Formula	Symmetry	System	experiment	Theory	Remark	Theoretical largest eigenvalue gap in the neighborhood of the Fermi level [eV]
In2Ba2O5	C2/c, no. 15	substitutional Zn on the In site, 1 out of 8	In2Ba2O5 (Ima2): optical gap = 2.94 eV (at an unstated temperature, by diffuse reflectance spectroscopy, on a polycrystal)	hybrid DFT (HSE06)	doubtful	1.722